HSE06 run on L12 PtCu3 finished: enthalpy of formation = -0.18 eV per atom [experiment: formation enthalpy -43.2 kJ/mol]